TiAgS2 (R3m), using the AgZrS2 cell parameters / PBE / mean distance to the closest neighbouring atom: 2.607 angstrom / average distance from the Ti site to its 6 nearest neighbors: 2.532 angstrom
Cs2GeCl6 (Fm-3m), (001) biaxial strain, ε = -1.5% / PBEsol / lowest zone-center optical phonon frequency (negative if imaginary): 49.65 1/cm / average high-frequency dielectric constant: 3.042 / isotropically averaged refractive index n(λ → ∞): 1.744 [measured: unstrained Cs2GeCl6 (I1_1, Fm-3m): refractive index = 1.68 (at 589 nm)]
CdSnSbBi (R3m) / PET-OMAD-S (machine-learned potential) / heat of formation: 0.05 eV per atom
3R-WS2 / LDA / harmonic mean of the directional hole effective masses: 0.619 m₀ [measured: WS2 (single layer, P63/mmc): hole mass = 0.39 m_e (monolayer, film, 300 K, parabolic fit of ARPES bands)]
skutterudite NiP3 / revPBE / mean density of states in a window of roughly ±0.4 eV centred on EF: 0.443 states/eV per atom
In4Ag3Sb (Pm) / PBEsol / cell parameter a: 5.387 angstrom / length of lattice vector b: 4.550 angstrom / c-axis length: 7.335 angstrom / ρ_calc: 8.379 g cm⁻³ / mean distance to the closest neighbouring atom: 2.866 angstrom / lattice angle β of the conventional cell: 94.31 degrees
Co2FeMn (Cmm2) / PET-OMat-S (machine-learned potential) / heat of formation: 0.06 eV per atom
SnCSi6 (R3m) / GFN1-xTB (tight binding) / bulk modulus B: 97 GPa
VWS2Se2 (P3m1), +2.4% biaxial strain in (0001), no Poisson relaxation / LDA / mean density of states in a window of roughly ±0.2 eV centred on EF: 0.441 states/eV per atom / near-EF spin polarization: -31.58 % / largest single-site spin moment (m_max): 0.508 μB
Sn2GeTe6, 2D sheet / LDA / mean density of states in a window of roughly ±0.2 eV centred on EF: 0.640 states/eV per atom / mean in-plane stiffness (2D Young's modulus): 23.96 N/m
ZrHfSi2O8 (I-4), under uniaxial strain of +2% in the [001] direction / PBEsol / cell parameter a: 4.706 angstrom / c-axis length: 10.64 angstrom / ρ_calc: 6.396 g cm⁻³ / mean distance to the closest neighbouring atom: 1.736 angstrom / distance from silicon to the closest atom in its first coordination shell: 1.659 angstrom / d_max from Si to its first coordination shell: 1.659 angstrom
trigonal Te (P3_121), (0001) biaxial strain, ε = +3% / PBE+D3(BJ) / volume per atom: 32.9 Å3/atom [measured: unstrained Te (P3121): volume = 34.00 Å³/atom (diffraction)]
Ba3AlAs3 (Cmce) / PBEsol / harmonic mean of the directional hole effective masses: 0.755 m₀
In2GaAs3 (I-4m2) / MACE-MPA-0 (machine-learned potential) / volume per atom: 27.8 Å3/atom
VWO4 (Cmmm), (001) biaxial strain, ε = -2% / PBEsol / calculated electronic band gap: 0.00 eV
Zr5Al2C3 (R-3m) / PET-OMAD-S (machine-learned potential) / heat of formation: -0.77 eV per atom
CdGe2HfO5 (P3m1) / rev-vdW-DF2 (remark: doubtful: the gap is so narrow that the bands may be crossed or inverted) / calculated electronic band gap: 0.04 eV
rock-salt CaTe (Fm-3m) / PBE / volume per atom: 32.6 Å3/atom [measured: volume = 31.93 Å³/atom (diffraction)]
CdTaSb2 (P3m1) / SCAN / mean density of states in a window of roughly ±0.2 eV centred on EF: 0.866 states/eV per atom / mean Fermi velocity ⟨vF⟩: 1.695 10⁵ m/s
Zr3HfO8 (Amm2) / LDA (remark: doubtful: it includes the strain energy of another functional's geometry) / heat of formation: -3.86 eV per atom
L12 AuPd3 (Pm-3m), (110) biaxial strain, ε = -1% / RPBE (remark: doubtful) / mean Fermi velocity ⟨vF⟩: 2.522 10⁵ m/s
Mn2La2I (P-6m2), applied [1-100]–[0001] shear of +1.5% / PBEsol / mean density of states in a window of roughly ±0.2 eV centred on EF: 1.099 states/eV per atom / E(ε) − E(0): 0.557 meV per atom / shear stress σs: 0.476 GPa
Bi3Mn4As (P-6m2) / revTPSS / magnetic moment: 1.76 μ_B/atom
GaInSb2 (P3m1) / PET-MAD-S 1.6 (machine-learned potential) / modulus of rigidity (Hill average): 24.47 GPa / modulus of elasticity (Hill average): 62.03 GPa / c11: 79.37 GPa / c12: 30.15 GPa / c13: 21.41 GPa / c33: 95.59 GPa
SiCN2H5BrCl2 (Pmm2) / rev-vdW-DF2 / harmonic mean of the directional hole effective masses: 0.243 m₀
Na8Ag6Ni2O9 (P-3) / PBE+U / cell parameter a: 6.786 angstrom / c-axis length: 9.117 angstrom
MgO (Fm-3m), at 6 GPa / PBE+D3 / electron band mass: 0.36 m₀
Al6Pt3Co (P3m1) / PBE / heat of formation: -0.84 eV per atom
MgHgZn3Se5 (R3m) / PBE / ρ_calc: 5.288 g cm⁻³ / mean distance to the closest neighbouring atom: 2.516 angstrom / cell parameter a: 4.159 angstrom / c-axis length: 51.30 angstrom / average distance from the Se site to its 4 nearest neighbors: 2.556 angstrom
L12 PdFe3 (Pm-3m), NSP calculation / SCAN / mean density of states in a window of roughly ±0.4 eV centred on EF: 1.597 states/eV per atom / energy relative to the ferromagnetically initialized state: 972.7 meV per Fe atom
AuK5O2I2 (Pbam), at 1 GPa / PBE0 / calculated electronic band gap: 4.37 eV
HgZnS2 (P3m1) / Stillinger-Weber (force field) / lowest zone-center optical phonon frequency (negative if imaginary): 74.49 1/cm